| crystal | symmetry | system | method | remark | volume [Å³/atom] | experiment |
|---|---|---|---|---|---|---|
| ordered WSe1.25Te0.75 | P3m1, No. 156 | (0001)-plane biaxial strain: +2% | rev-vdW-DF2 | - | 23.1 | - |
| TaPtS2Se2 | P2/m, No. 10 | - | r2SCAN+D3(BJ) | - | 21.1 | - |
| Ag4Cd2Si2SeSTe6 | P1, No. 1 | - | DFT-PBEsol | - | 28.5 | - |
| Pt5TiGe3 | Amm2, No. 38 | - | DFT-PBEsol | - | 15.6 | - |
| Mn3Si | Fm-3m | +1% biaxial strain in the (001) plane | DFT-PBEsol | doubtful | 10.9 | unstrained Mn3Si (Fm-3m): volume 11.67 Å³/atom (diffraction) |
| BaSrRhH5 | Imm2, No. 44 | -1.2% uniaxial strain parallel to [100] | vdW-DF-cx | - | 14.5 | - |
| tantalum ditelluride | R3m, No. 160 | external pressure of 6 GPa | BEEF-vdW | - | 24.9 | TaTe2 (C2/m) at ambient pressure: volume 26.32 Å³/atom (diffraction) |
| UFe2In | Fm-3m, No. 225 | - | MS0 | doubtful | 16.3 | - |
| RbTlAg2Te2 | P-3m1, No. 164 | 62% unlike-species pairs, P-3m1 ordering | DFT-PBEsol | - | 30.9 | - |
| Li3ScAs2 | P-3m1 | - | DFT-PBEsol | - | 15.5 | - |
| molybdenum phosphide | P-6m2, No. 187 | (11-20)-plane biaxial strain: -1% | DFT-HSE06 | - | 13.9 | unstrained MoP (P-6m2): volume 14.35 Å³/atom (diffraction) |
| Ce2MnIr4As3 | P-4m2, No. 115 | - | DFT-r2SCAN | not the ground state; doubtful: the cell isn't fully relaxed | 18.0 | - |
| Pb2Zn2SeTe3 | P-4m2, No. 115 | external pressure of 6 GPa | DFT-r2SCAN | - | 30.2 | - |
| YZnAl4 | F-43m | - | mBEEF | - | 19.0 | - |
| copper molybdate | C2/c, No. 15 | - | DFT-r2SCAN | - | 11.6 | CuMoO4 (P-1): volume 11.13 Å³/atom (diffraction) |
| ScTa2Al4 | I4/mmm, No. 139 | - | DFT-PBEsol | - | 17.4 | - |
| Ti3Sn | Pm-3m, No. 221 | - | DFT (LDA) | - | 16.9 | - |
| pyrite lithium superoxide | - | - | r2SCAN+D4 | - | 8.9 | LiO2 (Fm-3m): volume 8.59 Å³/atom (diffraction) |
| ordered AlAs0.4Sb0.6 | R-3m, No. 166 | +1% uniaxial strain parallel to [0001] | DFT-r2SCAN | - | 21.4 | - |
| lanthanum polonide | Fm-3m, No. 225 | - | optB88-vdW | - | 36.4 | - |
| Ta4MoRuC2N4 | Cm, No. 8 | - | MACE-MPA-0 (machine-learned potential) | doubtful: it relaxed to a cell whose proportions differ from the given one's by over 8% | 11.2 | - |
| Tl2VSCl5 | I4mm | - | PET-MAD-S 1.6 (machine-learned potential) | - | 25.4 | - |
| Cr4Al3 | I4/mmm | +0.8% biaxial strain in the (001) plane | DFT-PBEsol | - | 12.7 | - |
| W2Mo2SeTe7 | Cm, No. 8 | (100)-plane biaxial strain: +2% | rev-vdW-DF2 | - | 25.6 | - |
| LiO2Br | P4_2/ncm, No. 138 | - | r2SCAN+D3(BJ) | - | 13.8 | - |
| SbSeCl | C2, No. 5 | - | rVV10 | - | 29.4 | - |
| Hg4Zn3Se2Te5 | R3m | - | Stillinger-Weber (force field) | - | 29.6 | - |
| FeCoPd4Ni5 | Cm, No. 8 | (001)-plane biaxial strain: -1.5% | SevenNet-0 (machine-learned potential) | - | 12.6 | - |
| MnCoPd2Ni2 | P2/m, No. 10 | -1.5% uniaxial strain parallel to [010] | DFT-HSE06 | doubtful: the cell isn't fully relaxed | 13.6 | - |
| rock-salt LaN | Fm-3m | at 3 GPa | MACE-MPA-0 (machine-learned potential) | - | 18.2 | LaN (Fm-3m) at ambient pressure: volume 18.30 Å³/atom (diffraction) |
| Mg2ScAl | I4/mmm | - | PET-OMat-S (machine-learned potential) | - | 21.0 | - |
| C3H3IN2O3 | P2_1/m, No. 11 | - | HSE06+D3 | - | 13.4 | - |